| Compound | Symmetry | System | experiment | Method | WF [eV] |
|---|---|---|---|---|---|
| Ta2NbSi6 | C222, #21 | (0 0 1) slab, 6.6-Å-thick slab | - | DFT (r2SCAN) | 4.2 |
| hcp cobalt | P63/mmc, #194 | (0001) slab, 18.1-Å-thick slab | work function = 5.1 eV (hcp, (0001) face, 300 K, photoemission) | PW91 | 5.0 |